As measured, Ba2In2O5 (Ima2) has an optical gap of 2.94 eV (at an unstated temperature, by diffuse reflectance spectroscopy, on a polycrystal). With G0W0 with the Bethe-Salpeter equation (from r2SCAN), we obtain for barium indate (#46) a calculated G0W0+BSE optical gap of 2.47 eV, a lowest direct exciton energy (G0W0+BSE) of 2.47 eV and a calculated exciton binding energy Eb accounted for in the optical band gap of 0.20 eV.
In experiments on KCl (Fm-3m), the band gap is 8.5 eV (NaCl structure, approximate value). With G0W0 with the Bethe-Salpeter equation (from r2SCAN), we obtain for rock-salt KCl (Fm-3m) a calculated G0W0+BSE optical gap of 7.50 eV, a lowest direct exciton energy (G0W0+BSE) of 7.50 eV and a calculated exciton binding energy Eb accounted for in the optical band gap of 1.10 eV.
With G0W0 with the Bethe-Salpeter equation (from r2SCAN), we obtain for rubidium bromate (#160) a calculated G0W0+BSE optical gap of 5.42 eV, a lowest direct exciton energy (G0W0+BSE) of 5.42 eV and a calculated exciton binding energy Eb accounted for in the optical band gap of 1.60 eV.
When ScVO4 (I41/amd) is measured, the optical gap is 3.49 eV (77 K, lowest band of the luminescence excitation spectrum). With G0W0 with the Bethe-Salpeter equation (from r2SCAN), we obtain for zircon-type ScVO4 (I41/amd) a calculated G0W0+BSE optical gap of 4.07 eV, a lowest direct exciton energy (G0W0+BSE) of 4.07 eV and a calculated exciton binding energy Eb accounted for in the optical band gap of 0.61 eV.
With G0W0 with the Wannier-Mott model (from r2SCAN), we obtain for Sc2GeTe4 (#166) (remark: estimated for the indirect exciton, with the direct one at 1.70 eV, and with the binding by the Wannier-Mott model) a calculated G0W0+BSE optical gap of 1.34 eV.
With G0W0 with the Bethe-Salpeter equation (from r2SCAN), we obtain for strontium tellurate (#60) a calculated G0W0+BSE optical gap of 4.47 eV, a lowest direct exciton energy (G0W0+BSE) of 4.48 eV and a calculated exciton binding energy Eb accounted for in the optical band gap of 0.93 eV.
When LiGe2N3 (Cmc21) is measured, the band gap is 4.16 eV. Calculations on LiGe2N3 (#36) with G0W0 with the Wannier-Mott model (from r2SCAN) (remark: with the binding by the Wannier-Mott model) yield a calculated G0W0+BSE optical gap of 4.65 eV and a lowest direct exciton energy (G0W0+BSE) of 4.65 eV.
With G0W0 with the Bethe-Salpeter equation (from r2SCAN), we obtain for Ba4Zr3O10 (I4/mmm) (remark: estimated for the indirect exciton, with the direct one at 5.09 eV) a calculated G0W0+BSE optical gap of 4.86 eV.
With G0W0 with the Bethe-Salpeter equation (from r2SCAN), we obtain for Ba8Zr3Sb4O24 (#139) a calculated G0W0+BSE optical gap of 5.21 eV and a calculated exciton binding energy Eb accounted for in the optical band gap of 0.38 eV.
With G0W0 with the Bethe-Salpeter equation (from r2SCAN), we obtain for Sr6Y2Al4O15 (C2) (remark: estimated for the indirect exciton, with the direct one at 6.17 eV) a calculated G0W0+BSE optical gap of 6.00 eV.
Calculations on chalcopyrite magnesium germanium arsenide with G0W0 with the Wannier-Mott model (from r2SCAN) (remark: with the binding by the Wannier-Mott model) yield a calculated G0W0+BSE optical gap of 1.69 eV.
Experimentally, YScO3 (amorphous) has a band gap of 6.0 eV (film). With G0W0 with the Bethe-Salpeter equation (from r2SCAN), we obtain for yttrium scandate (#73) a calculated G0W0+BSE optical gap of 5.70 eV, a lowest direct exciton energy (G0W0+BSE) of 5.72 eV and a calculated exciton binding energy Eb accounted for in the optical band gap of 0.54 eV.